DFT results

Formula	Space group	Case	Method	Average volume per atom [Å³/atom]	experiment
AgAl	P3m1	-	optB86b-vdW	16.7	AgAl (R-3m): volume = 17.18 Å³/atom (diffraction)
GeSiC2	P-4m2	-1% biaxial strain in the (100) plane	GGA-PBEsol	10.9	-
MoSiC2	R3m	-	r2SCAN+SOC	11.6	-
MgZn2O3	I-4m2	+2% biaxial strain in the (100) plane	LDA	11.8	-
NaCaAs	P4/nmm	-	GGA-PBEsol	29.6	-
InP	-	-	WC	25.3	volume = 25.03 Å³/atom (diffraction)
rock-salt NaF	Fm-3m	at 1.5 GPa	r2SCAN+rVV10	11.5	NaF (Fm-3m) at ambient pressure: volume = 12.49 Å³/atom (341 K, diffraction)
BaAgAs	P63/mmc	-	LDA	25.9	volume = 27.32 Å³/atom (diffraction)
LaAuGe	P63mc	-0.8% uniaxial strain along [0001]	r²SCAN	23.8	unstrained LaAuGe (P63mc): volume = 23.45 Å³/atom (diffraction)
CsCl-type SiRu	Pm-3m	-	PBEsol+SOC	12.3	-
B2NAs	P-4m2	+3% uniaxial strain along [110]	r²SCAN	9.8	-
wurtzite BN	-	-	revPBE+D3(BJ)	5.9	BN (F-43m): volume = 5.91 Å³/atom (diffraction)